1. Zr2Si in No. 140, +1.2% axial strain in the [110] direction: r2SCAN meta-GGA lattice constant a 6.663 Å, lattice constant c 5.278 Å, density 5.968 g/cm³, mean distance to the nearest neighbour 2.771 Å, shortest distance from Zr to its first shell of neighbours 2.826 Å, longest distance from Zr to its first shell of neighbours 3.577 Å [observed: unstrained Zr2Si (C16, I4/mcm): density 5.96 g/cm³ (calculated from X-ray cell); unstrained Zr2Si (I4/mcm): a = 6.581, c = 5.372 Å (diffraction)]